Calculated properties

crystal  symmetry  case  functional  remark  result  measured
tin dioxide (SnO2)  P3_221, no. 154  -  PBEsol  -  computed min. direct gap 1.823 eV  SnO2 (P42/mnm): band gap 3.5 eV (approximate)
Ca2FeSbO6  P21/m  +4.5% biaxial strain in the (100) plane  optB88-vdW  not the ground state; doubtful  DOS near E_F (about ±0.4 eV) 0.168 states/eV per atom; DOS spin polarization near E_F -37.16 %  -
FeNi2Cu  R3m  -  MACE-MPA-0 (machine-learned potential)  -  min. optical phonon freq. at Γ (imag. as negative) 82.92 cm-1  -
Pb2HfSnO6  Amm2  -  PBEsol  -  volumetric mass density 9.673 g/cm3; nearest-neighbor distance averaged over all atoms 2.134 angstrom; lattice parameter along the a axis 4.110 angstrom; lattice constant b 8.178 angstrom; c-axis lattice parameter 8.249 angstrom; mean Hf-site bond distance (CN = 6) 2.063 angstrom  -
MoSnSe4  Imma, no. 74  -  r²SCAN  -  heat of formation -0.39 eV/atom  -
In6AlGaS8  Amm2, no. 38  biaxial ε_∥ = +1.2%, (010) plane  r²SCAN  -  energy relative to the unstrained structure 1.271 meV per atom; mean in-plane stress σ_∥ (positive = tensile) 0.681 GPa  -
Al3PAs2  P3m1, no. 156  -  GFN1-xTB (tight binding)  -  elastic tensor component C44 26.48 GPa  -
GaN  P63/mmc  -  rev-vdW-DF2  -  atomic volume 15.8 Å3/atom  GaN (P63mc): volume 11.52 Å³/atom (diffraction)
Y3Pd4  R-3, no. 148  -  r²SCAN  -  atomic volume 20.6 Å3/atom  -
Sn3Ge8Si3  Cm, no. 8  -  SevenNet-0 (machine-learned potential)  -  min. optical phonon freq. at Γ (imag. as negative) 27.28 cm-1  -
HgZnSSe  R3m, no. 160  uniaxial strain ∥ [0001]: -3.6%  LDA  doubtful: the gap is so narrow that the bands may be crossed or inverted  computed min. direct gap 0.015 eV  -
boron nitride (BN)  P-6m2, no. 187  at 2 GPa  GFN1-xTB (tight binding)  -  atomic volume 8.4 Å3/atom  BN (F-43m) at ambient pressure: volume 5.91 Å³/atom (diffraction)